Computed values

| Compound | Symmetry | System | Functional | Result | expt. |
|---|---|---|---|---|---|
| AuLuBaSe3 | Cmcm, #63 | - | DD-r2SCANH with spin-orbit coupling | smallest vertical gap relative to the band gap E_g, both from DD-r2SCANH 0.22 eV | - |
| Mg2Sr4Sb2S3(01-13) slab | P-3m1, #164 | - | r2SCAN+rVV10 | ionization potential (IP) 3.5 eV | - |
| Ta13C12Sb | R-3m, #166 | - | DFT (r2SCAN) | volume 12 Å³ per atom | - |
| BeCu2GeS4 | I-42m, #121 | - | hybrid DFT (HSE06) | calculated smallest direct band-gap energy E_g,dir 1.62 eV; calculated band gap with SOC 1.53 eV | - |
| MoB | Pnma, #62 | - | DFT (r2SCAN) | ΔE_f -0.5 eV per atom | MoB (I41/amd): formation enthalpy = -104 kJ/mol (at 298 K) |
| KS6 | P1 | - | r2SCAN+rVV10 | net magnetic moment μ 0.0 Bohr magnetons per atom | - |
| LiMnPd14S16 | Cm | - | DFT (r2SCAN) | volume 17 Å³ per atom | - |
| Pt6Mn5Sb5 | I-4, #82 | - | DFT (r2SCAN) | ΔE_f -0.5 eV per atom | - |
| ZnAl2As2Te | Cc | - | DFT (r2SCAN) | crystal density 4.45 g/cc; energy relative to competing phases 42 meV per atom; energy of cohesion 3.34 eV per atom | - |
| ordered In0.75Ga0.25N | Pmn21, #31 | - | DFT (r2SCAN) | ε_∞ (r2SCAN) 7.88 | - |
| Cr2LiN3 | P-3m1, #164 | neutral nitrogen vacancy defect, nitrogen chemical potential at its upper limit | DFT (r2SCAN) | defect formation energy -0.4 eV | - |
| Mg3Cs4H10 | I4/mmm, #139 | - | r2SCAN+rVV10 | Wulff-averaged surface energy 0.27 J m⁻²; relative area of the most exposed facet family in the Wulff construction 53 %; flatness of the equilibrium crystal shape 2.13; elongation of the equilibrium crystal shape 1; sphericity (Wulff construction) 0.80; ΔE_f (5 nm particle) -0.295 eV per atom | - |